Calculated properties

Within r2SCAN meta-GGA, HfV$_2$ [#141] (NM calculation) is found to have an E$_f$ of 0.1 eV/atom.

MgMnCu$_2$As$_2$ [#99] was studied in r2SCAN meta-GGA, where its density ρ equals 6.20 g/cm3, its E$_{compound}$ − E$_{competing}$ phases equals 55 meV per atom, its crystal binding energy relative to isolated atoms equals 3.40 eV/atom and its total density of states (TDOS) at E$_F$ equals 0.02 per eV per atom.

Sb$_2$TeS$_2$ [#62] was studied in r2SCAN+rVV10, where its total magnetic moment per atom equals 0.0 Bohr magnetons per atom.

Within r2SCAN meta-GGA, Li$_3$Mg$_2$TaO$_6$ [#12] is found to have an E$_f$ of -2.8 eV/atom.

Na$_2$SrGeO$_4$ [#114] was studied in r2SCAN meta-GGA, where its total magnetic moment per atom equals 0.0 Bohr magnetons per atom.

ordered Ba$_{0.5}$Sr$_{0.5}$Si [#59] was studied in GGA-PBE, where its E$_f$ equals -0.5 eV/atom.

the NH-bridged Si dimer with H on the left atom and F on the right at a strain of +1% was studied in GGA-PBE, where its energy cost of strain and steric crowding equals -0.02 eV per dimer and its ionization energy equals 4.56 eV.

Within VASP (PBEsol with hybrid band edges), hexagonal 4H-SiC with Ga at a doping level of 10^17 cm⁻³ (growth conditions: 1200 °C, anion share 1) is found to have a common logarithm of the number of holes per cubic centimeter of 14.43, an acceptor binding energy of 0.454 eV and a supersaturation in energy terms of -0.0796 eV.

Y$_2$GaTaO$_7$ [#74] (ion: Mn4+, site: Ga) was studied in r2SCAN+U, scaled to measurement, where its Mn⁴⁺ ²E emission energy (r2SCAN+U) equals 1.85 eV.

1.3 µm of InP, doped to 1.5e16 cm⁻³ was studied in PBE phonon scattering with HSE06-matched bands in an energy-diffusion equation, where its electron drift velocity at breakdown equals 0.551 10⁷ cm/s.

magnesium-doped CuAlO$_2$ with a dopant concentration of 10^20 cm⁻³, grown at 1100 °C with anion and copper shares of 0.72 and 1 respectively was studied in VASP (PBEsol), where its log₁₀ of the concentration of compensating charges in cm⁻³ equals 15.86 and its supersaturation in energy terms equals -0.968 eV.

Within GGA-PBEsol, Tb2NiN [P63/mmc] is found to have an E$_f$ of -0.8 eV/atom.

YMgNi [#189] was studied in r2SCAN meta-GGA, where its density ρ equals 4.75 g/cm3, its crystal binding energy relative to isolated atoms equals 3.75 eV/atom and its total density of states (TDOS) at E$_F$ equals 0.913 per eV per atom.

Within PBE0, Cs$_2$PtF$_6$ [#164] is found to have a calculated E$_g$^dir of 5.88 eV and a density ρ of 5.39 g/cm3.

AcPd2Si2 [I4/mmm] was studied in r2SCAN meta-GGA, where its density ρ equals 8.53 g/cm3, its E$_{compound}$ − E$_{competing}$ phases equals -25 meV per atom, its crystal binding energy relative to isolated atoms equals 5.09 eV/atom and its total density of states (TDOS) at E$_F$ equals 0.47 per eV per atom.

Within r2SCAN+rVV10, CuBeSeI [#115] is found to have a density ρ of 5.33 g/cm3, an E$_{compound}$ − E$_{competing}$ phases of 165 meV per atom and a crystal binding energy relative to isolated atoms of 3.45 eV/atom.

Within r2SCAN+rVV10, Pb$_2$AlSbO$_6$ [#225] is found to have a total magnetic moment per atom of 0.0 Bohr magnetons per atom.

thiospinel CuIr$_2$S$_4$ was studied in r2SCAN meta-GGA, where its V/N equals 17 Å3/atom. Experiment gives CuIr2S4 (Fd-3m) a volume of 17.05 Å³/atom (295 K, diffraction).

Within r2SCAN meta-GGA, SrCeN2 [R-3m] is found to have a mean surface energy of the equilibrium morphology of 0.69 J/m^2, a proportion of the equilibrium particle surface occupied by the dominant facet type of 100 %, a flatness of the equilibrium crystal shape of 1, a degree of elongation of the equilibrium particle shape of 1.01, a Wulff crystal sphericity of 0.81 and an E$_f$ of a 5 nm nanoparticle of -1.289 eV/atom.

gallium-doped GeO$_2$ with a dopant concentration of 10^19 cm⁻³, annealed at 750 °C after growth at 800 °C, an anion share of 1 and a hydrogen partial pressure of 10^−1 bar was studied in VASP (PBEsol with hybrid band edges) (remark: hydrogen from H2 or its compound with the anion, whichever gives it the lower chemical potential), where its acceptor binding energy equals 0.178 eV.

Within r2SCAN meta-GGA, EuCu5 [P6/mmm] is found to have a total magnetic moment per atom of 1.2 Bohr magnetons per atom. Measurements on it find a saturation moment per atom of 1.167 μB (single crystal, 2 K, saturation magnetisation).

Within r2SCAN+rVV10, Ca$_2$ZnN$_2$ [#139] is found to have a total magnetic moment per atom of 0.0 Bohr magnetons per atom.

Within VASP (PBE), 10 µm of 2H-AlGa3N4, doped to 2e15 cm⁻³ is found to have a reverse breakdown voltage V$_{BR}$ of 2120 V, a critical electric field of 2.32 MV/cm, a log₁₀ tunnelling current density at breakdown of -4.49 A/cm² and a field giving 10⁴ impact ionizations per electron per centimeter of 3.73 MV/cm.

Within r2SCAN meta-GGA, Mg$_5$Cu$_3$Sb$_5$ [#156] is found to have a calculated E$_{gap}$ of 0.0 eV.

Within r2SCAN meta-GGA, the (10$\bar{1}$0) face of hcp Al [#194] is found to have a surface energy of 0.9 J/m^2. Experiment gives Al (Fm-3m) a mean surface energy of 0.98 J/m².

Within RPBE, the (001) face of TbNiSb$_2$ [#129] is found to have an activation barrier E$_a$ for CO(ads) dissociation calculated with the RPBE functional of 2.25 eV, a RPBE energy barrier for dissociative chemisorption of CO(g) of 1.54 eV, an E$_{ads}$(dissociated CO, adjacent fragments, RPBE) of 0.04 eV, a CO dissociation TS energy (RPBE) of 1.54 eV and a RPBE E$_{ads}$(CO, molecular) of -0.71 eV.

MgAl$_2$S$_4$ [#227] was studied in GGA-PBEsol, where its E$_f$ equals -1.2 eV/atom.

The (001) face of NbSiAs [#129] was studied in learned potential, on a structure that it relaxed and DFT didn't, where its ΔE$_{ads}$ of H* (MLFF energy, MLFF-optimised geometry) equals 0.03 eV, its energy of adsorption of CH$_3$ from a machine-learning force field (MLFF) at the MLFF-relaxed geometry equals 0.40 eV and its difference in adsorption energies (H minus CH$_3$) from geometry optimisation with a machine-learned force field equals -0.37 eV.

ZrC (B$_1$) with C richness of 0.4 was studied in VASP (PBEsol), where its percentage of {100} facets equals 83.0 %, its average electronic work function (EWF) equals 4.19 eV, its work function spread equals 137 meV and its mean value of the surface stress equals 2.48 N/m.

Within r2SCAN meta-GGA, LaThN$_2$ [#59] is found to have a V/N of 18 Å3/atom.

L21 Co$_2$TaSn was studied in r2SCAN meta-GGA, where its mean surface energy of the equilibrium morphology equals 1.63 J/m^2, its flatness of the equilibrium crystal shape equals 1, its degree of elongation of the equilibrium particle shape equals 1 and its E$_f$ of a 5 nm nanoparticle equals 0.098 eV/atom.

The (001) surface of ThGeTe [I4/mmm] was studied in r2SCAN+rVV10, where its surface energy equals 0.4 J/m^2.